Computed values

Crystal	Space group	System	Theory	Remark	Result	measured
Ga<sub>2</sub>O<sub>5</sub>Pb	Cmcm	-	hybrid DFT (HSE06)	-	heat of formation -1.42 eV atom⁻¹	-
Li<sub>3</sub>Pd	Fm-3m	(1 1 1) face	DFT (r2SCAN)	-	work function Φ 2.93 eV	-
CTh<sub>3</sub>Tl	Pm-3m	-	r²SCAN+rVV10	-	G-modulus 54 GPa; modulus of elasticity in tension 135 GPa	-
AsGa<sub>3</sub>N<sub>20</sub>O<sub>56</sub>	I-4	-	HSE06+D3	-	calculated band gap in the presence of spin-orbit coupling 3.35 eV; density ρ 2.29 g/cc; energy above the convex hull of competing phases 23 meV atom⁻¹	-
AgErSe<sub>3</sub>Sr	Cmcm	-	r²SCAN+rVV10	-	heat of formation -1.75 eV atom⁻¹	-
AsO<sub>4</sub>Ta	Pnna	-	hybrid DFT (HSE06)	-	HSE06 Fermi surface complexity factor for electrons 2.4; minimum eigenvalue of the electron effective mass tensor at the HSE06 level 0.89 m₀; HSE06 conduction-band effective mass in the heavy-mass direction 1.70 m₀; minimum vertical separation between the two lowest conduction bands near the CBM (HSE06) 0.00 eV; assured n-type complexity factor calculated with the HSE06 hybrid functional 1.1; assured HSE06 electron DOS effective mass 0.94 m₀	-
Cd<sub>3</sub>Rh<sub>2</sub>Y<sub>3</sub>	P-62m	-	DFT (r2SCAN)	-	density ρ 7.48 g/cc; energy above the convex hull of competing phases 2 meV atom⁻¹; cohesive energy E<sub>c</sub> 3.92 eV atom⁻¹; Fermi-level density of states 0.82 per eV per atom	-
Ag<sub>3</sub>MgSn	Cmcm	-	r²SCAN+rVV10	-	cell volume per atom 18.6 Å³/atom	-
CoCr<sub>8</sub>F<sub>48</sub>Mg<sub>3</sub>	P-1	-	r²SCAN+rVV10	the magnetic order is undecided	magnetic moment per atom 0.08 Bohr magnetons per atom	-
Ni	Fm-3m	-	DFT (r2SCAN)	-	highest magnetic moment on any atom 0.81 μ_B; μ_0M_s 0.82 T; magnitude of the spin polarisation of the Fermi-level density of states 76 %	ordered moment = 0.62 μB (for Ni, neutron scattering), saturation magnetisation = 0.641 T
C<sub>3</sub>Mg<sub>2</sub>Ti<sub>5</sub>	R-3m	-	DFT (r2SCAN)	-	bulk modulus K 116 GPa	-
wurtzite SZn	-	(11-20) face	r²SCAN+rVV10	-	surface energy σ 0.64 J m⁻²	-
O<sub>48</sub>Pb<sub>15</sub>SrZr<sub>16</sub>	Imm2	-	hybrid DFT (HSE06)	-	calculated band gap in the presence of spin-orbit coupling 3.72 eV; density ρ 7.77 g/cc; energy above the convex hull of competing phases 45 meV atom⁻¹	-
Bi-II	-	(1 1 1) face	r²SCAN+rVV10	-	work function Φ 4.11 eV	Bi (R-3m): work function = 4.23 eV (single crystal, (111) face, two-photon photoemission)
AlCY	Cmcm	-	r²SCAN+D4	-	heat of formation -0.33 eV atom⁻¹	-
TlPbCuAs2S5	P-1	neutral S vacancy, S-rich	DFT (r2SCAN)	-	ΔE<sub>f</sub> 1.24 eV	-
O<sub>4</sub>TaZr	P2<sub>1</sub>/c	-	DFT (r2SCAN)	no self-trapped carrier was found	electron self-trapping energy 0.00 eV	-
BiScSe<sub>3</sub>	P2<sub>1</sub>/m	-	HSE06 with spin-orbit coupling	-	calculated energy band gap 1.21 eV	-
O<sub>5</sub>SnTi<sub>2</sub>	Pmmn	(0 0 1) face	DFT (r2SCAN)	-	E<sub>vac</sub> − E<sub>VBM</sub> 4.52 eV	-
PPt<sub>5</sub>Zn	P4/mmm	(0 0 1) face	DFT (r2SCAN)	-	surface energy σ 1.43 J m⁻²	-
AlHf<sub>3</sub>	P6<sub>3</sub>/mmc	(30-31) face	DFT (r2SCAN)	-	surface energy σ 2.04 J m⁻²	-
AlFe<sub>2</sub>Hf	Fm-3m	-	DFT (r2SCAN)	-	magnetic moment per atom 0.00 Bohr magnetons per atom	-
TiFe14Ge	Cmmm	-	DFT (r2SCAN)	-	heat of formation -0.07 eV atom⁻¹	-
C<sub>2</sub>GaGeNb<sub>4</sub>	P-6m2	(10-10) face	DFT (r2SCAN)	-	surface energy σ 1.97 J m⁻²	-
CdGeLi<sub>2</sub>O<sub>4</sub>	Pmn2<sub>1</sub>	-	hybrid DFT (HSE06)	-	calculated energy band gap 4.19 eV	-
BKMgO<sub>3</sub>	P2<sub>1</sub>3	-	a hybrid's calculation of manganese's light (HSE06 ΔSCF on r²SCAN+U's structure, scaled to measurement)	-	Mn²⁺ emission energy 1.975 eV	-
Fe<sub>2</sub>Se<sub>3</sub>V	Cmcm	elements: metals	DFT (r2SCAN)	-	lowest antisite pair formation energy 0.08 eV	-
Ni5(PO4)4	P-1	(02-1) surface	DFT (r2SCAN)	-	surface energy σ 0.70 J m⁻²	-
AsLiSr	Pnma	-	DFT (r2SCAN)	-	cell volume per atom 23.2 Å³/atom	volume = 23.13 Å³/atom (295 K, diffraction)
AsNbNi	Pnma	-	DFT (PBEsol)	-	density ρ 9.04 g/cc; energy above the convex hull of competing phases -31 meV atom⁻¹; Fermi-level density of states 0.19 per eV per atom	-
calcite-type InBO3	R-3c	-	NEVPT2	-	⁴A2→⁴T2 transition energy of Cr³⁺ 1.856 eV; E(⁴T_1(F)) of Cr³⁺ 2.84 eV	-
N<sub>2</sub>Pb<sub>3</sub>Sr<sub>7</sub>	I4/mmm	-	DFT (r2SCAN)	-	G-modulus 13 GPa; modulus of elasticity in tension 35 GPa	-